Mg6 Pd1 Sb2 in P6̄2m / DFT-r2SCAN / absorption of a small sphere in water (400 to 700 nm) 15 μm²/μm³ / absorption of a small sphere in water (700 to 1350 nm) 6.5 μm²/μm³
Ga14 Sn1 Zn1 in P4/mmm / DFT-r2SCAN / electrons per atom (filled shells, Sn 5s) 1.4 / band centre from the Fermi level (filled shells, Sn 5s) -6.63 eV / electrons per atom (filled shells, Sn 5p) 2.3 / band centre from the Fermi level (filled shells, Sn 5p) -4.31 eV
Ga5 Rh2 in C2/c / DFT-r2SCAN / absorption of a small sphere in water (400 to 700 nm) 11 μm²/μm³ / absorption of a small sphere in water (700 to 1350 nm) 3.1 μm²/μm³
Br8 Na3 Ni1 Tl3 in R3̄m / r2SCAN+U+rVV10 / mean electron mass 5.10 electron masses
Bi1 Ge1 K1 S4 in P2₁/c / r2SCAN+rVV10 / shear modulus 15.3 GPa / Young's modulus 37.5 GPa / Poisson ratio 0.22 / density 4.12 g/cm³ / hydrostatic bulk modulus 22.0 GPa / universal anisotropy index 0.84 [expt.: Bi1 Ge1 K1 S4 (monoclinic): density 4.045 g/cm³ (calculated from X-ray cell)]
O3 Sr1 V1 in Cmcm / r2SCAN+U / mean Bader charge (Sr) 1.65 e / mean Bader charge (V) 2.11 e / mean Bader charge (O) -1.25 e
Sc4Pd3Zn2 in C2/m / DFT-r2SCAN / bulk modulus 92 GPa
H1 Rb3 Se1 in Pm3̄m / DFT-HSE06 / theoretical least direct gap 3.41 eV / theoretical band gap with spin-orbit coupling 3.31 eV
B2 Ca1 La1 Ni2 Pt6 in Cmmm / DFT-r2SCAN / electrons per atom (filled shells, La 5d) 2.1 / band centre from the Fermi level (filled shells, La 5d) -2.99 eV / electrons per atom (filled shells, La 4f) 0.2 / band centre from the Fermi level (filled shells, La 4f) -1.94 eV / electrons per atom (filled shells, Ni 3d) 8.8 / band centre from the Fermi level (filled shells, Ni 3d) -1.33 eV
C₂₂H₂₇Cl₂NSn in C2 / r2SCAN + spin-orbit coupling / valence spin splitting 10 meV / conduction spin splitting 9 meV
Cr1 O7 Sb1 Y2 in Imma / r2SCAN+U / net moment 0.3 μB per atom [expt.: Cr1 O7 Sb1 Y2 (pyrochlore, Cr/Sb disordered, Fd-3m): saturation moment per atom 0.2355 μB (powder, in a saturating field, SQUID magnetometry)]
Ba1 Cu2 Ge1 Se4 in P3₁21 / r2SCAN+rVV10 / electrons per atom (filled shells, Ge 4p) 2.2 / electrons per atom (filled shells, Se 4p) 4.8 / band centre from the valence band top (filled shells, Se 4p) -3.32 eV
Nb6VPt in Pm-3 / DFT-r2SCAN / electrons per atom (filled shells, Nb 4d) 4.3 / band centre from the Fermi level (filled shells, Nb 4d) -1.98 eV / electrons per atom (filled shells, V 3d) 3.7 / band centre from the Fermi level (filled shells, V 3d) -1.34 eV / electrons per atom (filled shells, Pt 5d) 8.7 / band centre from the Fermi level (filled shells, Pt 5d) -4.34 eV
Al1 Cu2 Mg1 Te4 in I4̄2m / r2SCAN+rVV10 / colour CIELAB (L*) 49 / colour CIELAB (a*) 0.00 / colour CIELAB (b*) -13 / colour CIELAB (C*) 13
Fe3 Pt13 in Amm2 / DFT-r2SCAN / log moment slope with log volume 0.43 / hydrostatic bulk modulus 244 GPa
As2 K2 Na1 Sn1 in Ibam / r2SCAN+rVV10 / field gradient Vzz (K) -0.68 ×10²¹ V/m² / field gradient's asymmetry (K) 0.73 / quadrupole coupling size (K) 0.989 MHz / highest NQR line (K) 0.537 MHz / field gradient Vzz (Na) 0.46 ×10²¹ V/m² / field gradient's asymmetry (Na) 0.06